First-principles data

sodium zinc arsenate (I-4) (+2% uniaxial deformation along [100]) was studied in mBJ, where its calculated minimum direct band gap equals 5.793 eV.
ScAlN2 (Pmm2) was studied in TASK, where its calculated minimum direct band gap equals 1.687 eV.
Within HSE12s, Mg3TaN3 (Cmcm) is found to have a calculated minimum direct band gap of 0.167 eV.
calcium silicon nitride (I-42d) was studied in HSE06, where its calculated minimum direct band gap equals 5.604 eV. As measured, CaSiN2 (orthorhombic, Pbca) has an optical gap of 4.16 eV (powder, diffuse reflection spectrum).
Within HSE06, CdHgSeTe (Pm) is found to have a calculated minimum direct band gap of 0.504 eV and an orientationally averaged effective hole mass (harmonic average) of 0.120 m₀.
AgPO3 (C2/m) (on the lattice of AgAsO3) was studied in GW (G0W0 from HSE06), where its calculated minimum direct band gap equals 2.825 eV.
h-boron nitride (P63/mmc) ([0001]–[1-100] shear strain: +3%) was studied in evGW@r²SCAN, where its calculated minimum direct band gap equals 7.193 eV. In the lab, BN (hexagonal (layered), P63/mmc) shows a smallest direct gap of 6.42 eV (film, 300 K, photocurrent excitation spectroscopy).
Within PBEsol, SrAl2Te4 (P4/nbm) (under biaxial strain of -3% in the (110) plane, other dimensions fixed) is found to have a calculated minimum direct band gap of 1.030 eV.
tetradymite-type Bi2Se2Te (under biaxial strain of +1.5% in the (0001) plane, other dimensions fixed) was studied in DD-r²SCANH, where its calculated minimum direct band gap equals 1.202 eV. In experiments on unstrained Bi2Se2Te (alloy, R-3m), the band gap is 0.25 eV (ARPES at 10-80 K).
NaTlSeTe (I212121) was studied in MN12-SX, where its calculated minimum direct band gap equals 1.372 eV.
Within DD-r²SCANH, K2MgZnSTe2 (Cm) is found to have a calculated minimum direct band gap of 3.838 eV.
RbTlBa2Cl6 (R3) was studied in HSE06, where its calculated minimum direct band gap equals 5.709 eV, its orientationally averaged effective hole mass (harmonic average) equals 7.010 m₀, its G_Hill equals 5.60 GPa, its VRH-averaged elastic modulus E equals 15.14 GPa, its C11 equals 27.46 GPa and its C12 equals 16.78 GPa.
Pb2Hg2S3Se (R-3m) was studied in HSE06 (remark: doubtful), where its calculated minimum direct band gap equals 1.049 eV.
Within QSGW, ZnHgGe2O6 (R3) is found to have a calculated minimum direct band gap of 3.417 eV.
Within LAK, SnHfSiGeO7 (P1) is found to have a calculated minimum direct band gap of 3.511 eV.
Na2SnO3 (C2/c) was studied in TASK, where its calculated minimum direct band gap equals 3.898 eV.
Within HSE12s, InGaBAlAs4 (Pm) is found to have a calculated minimum direct band gap of 0.482 eV and an orientationally averaged effective hole mass (harmonic average) of 0.130 m₀.
GaAlNSb (Cc) was studied in GW (G0W0 from HSE06), where its calculated minimum direct band gap equals 1.672 eV.
Within r²SCAN+rVV10, SnB2ZrS3O3 (P1) is found to have a calculated minimum direct band gap of 2.469 eV.
Within DD-RSH-CAM+SOC, Sr2OTe (P4/nmm) is found to have a calculated minimum direct band gap of 3.236 eV.
In2GaAl2Sb5 (R3m) was studied in HSE12, where its calculated minimum direct band gap equals 0.828 eV and its orientationally averaged effective hole mass (harmonic average) equals 0.151 m₀.
Within HISS, CdPb3Se3Te (R3m) is found to have a calculated minimum direct band gap of 2.312 eV, an orientationally averaged effective hole mass (harmonic average) of 0.566 m₀, a G_Hill of 9.05 GPa, a VRH-averaged elastic modulus E of 24.34 GPa, a C11 of 59.41 GPa and a C12 of 45.02 GPa.
Within HSE06, AgAlSe2 (P-4m2) is found to have a calculated minimum direct band gap of 1.833 eV. As measured, AgAlSe2 (chalcopyrite, I-42d) has a band gap of 2.55 eV.
Within HSE06, Ga2AlP3 (I-4m2) (under biaxial strain of +2% in the (001) plane) is found to have a calculated minimum direct band gap of 2.222 eV.
CdZn3S4 (Amm2) (under biaxial strain of -1.6% in the (001) plane) was studied in r2SCAN, where its calculated minimum direct band gap equals 2.176 eV. Measurements on Cd0.25Zn0.75S (alloy, P63mc) find a band gap of 3.2 eV (film, optical absorption).
Within PBEsol, La3CuSnSe7 (P63) (-4.5% uniaxial deformation along [11-20]) is found to have a calculated minimum direct band gap of 1.062 eV.
NaCl-type strontium oxide (under biaxial strain of +2.4% in the (110) plane, other dimensions fixed) was studied in r2SCAN, where its calculated minimum direct band gap equals 3.862 eV. As measured, unstrained SrO (NaCl structure, Fm-3m) has a smallest direct gap of 5.79 eV (2 K, at X).
Within RS-DDH+SOC, InGaI6 (C2) is found to have a calculated minimum direct band gap of 2.344 eV.
La3Se2SF3 (R32) was studied in HSE06, where its calculated minimum direct band gap equals 2.297 eV.
Bi2GeO5 (Cmc21) (under biaxial strain of +3% in the (001) plane) was studied in HISS, where its calculated minimum direct band gap equals 4.461 eV. Experimentally, Bi2GeO5 (orthorhombic, Cmc21) has an optical gap of 3.35 eV (powder, nanostructure, from absorption edge near 370 nm, nanosheet microflowers, UV-vis diffuse reflectance).
Within GW (G0W0 from r²SCAN), Cd3ZnS2Te2 (Pmm2) is found to have a calculated minimum direct band gap of 1.470 eV.
InAl2P2Sb (P3m1) (under biaxial strain of +3.6% in the (0001) plane, other dimensions fixed) was studied in HSE06, where its calculated minimum direct band gap equals 0.241 eV.